crystal  space group  system  functional  remark  static k value  expt.
Li2LaAlO4  I-42m  +2.4% biaxial strain in the (110) plane  GGA-PBEsol  -  15  -
2H delafossite YCuO₂  -  (0001)-plane biaxial strain: +0.5%  GGA-PBEsol  -  11  -
tetragonal Cd₂SnGeN₄  I4̄, no. 82  in the unit cell of Zn₂SnGeN₄  r2SCAN meta-GGA  doubtful  10  -
trigonal cesium hexabromohafnate (Cs₂HfBr₆)  P3̄m1, no. 164  -  r2SCAN meta-GGA  -  7  -
cubic calcium zirconium oxide Ca₆ZrO₈  Fm3̄m, no. 225  -  GGA-PBEsol  -  14  -
tetragonal copper scandium sulfide CuScS₂  I4̄2d, no. 122  shear strain of +1.12% between the [001] and [110] directions  GGA-PBEsol  -  11  -
Zn6Se5S  P31m  -  r2SCAN+D3(BJ)  -  9  -
Cd2Zn3Te5  I-4m2  -  GGA-PBEsol  doubtful  12  -
CaTi2O4-type magnesium aluminium oxide  -  -  r2SCAN+D4  -  14  MgAl2O4 (spinel, Fd-3m): static permittivity = 8.4
Ga3P2Sb  Imm2  -  GGA-PBEsol  doubtful  15  -
KB2BiO6  R-3  on the lattice of KB2SbO6  r2SCAN meta-GGA  -  8  -
monoclinic Ge₃CO₈  C2, no. 5  -  r2SCAN meta-GGA  -  5  -
orthorhombic potassium platinum selenide K₂PtSe₂  Immm, no. 71  shear strain of +0.75% between the [100] and [010] directions  GGA-PBEsol  -  10  -
orthorhombic calcium magnesium selenide Ca₃MgSe₄  Imm2, no. 44  -  GGA-PBEsol  -  9  -
cubic aluminum orthotantalate (AlTaO₄)  F4̄3m, no. 216  in the unit cell of GaTaO₄  r2SCAN meta-GGA  -  4  -
tetragonal ordered Mg₀.₅Cd₀.₅O  I4̄2d, no. 122  P = 12 GPa  GGA-PBEsol  -  12  -
KAlSbH  R3m  -  GGA-PBEsol  -  10  -
monoclinic SrPbCdO₂ICl  Cm, no. 8  in the unit cell of CaPbCdO₂ICl  r2SCAN meta-GGA  -  13  -
rhombohedral cesium iridium telluride CsIrTe₂  R3̄m, no. 166  uniaxial strain ∥ [0001]: +0.75%  r2SCAN meta-GGA  -  13  -
rhombohedral potassium strontium indium bromide KSr₂InBr₆  R3, no. 146  -  r2SCAN meta-GGA  -  9  -
hexagonal magnesium molybdenum nitride MgMoN₂  P6₃/mmc, no. 194  (101̄0)-plane biaxial strain: +1.5%  GGA-PBEsol  -  16  -
Li2CdSnBr6  R3  -  r2SCAN meta-GGA  -  17  -
alpha-gallium sesquioxide  R3̄c, no. 167  uniaxial strain ∥ [11̄00]: +4.5%  r2SCAN meta-GGA  -  16  Ga2O3 (alpha, corundum, R-3c): static permittivity = 18.01 (film, along c, 300 K, infrared ellipsometry with LST relation)
monoclinic LuSc₃N₂O₃  Cm, no. 8  -  r2SCAN meta-GGA  -  21  -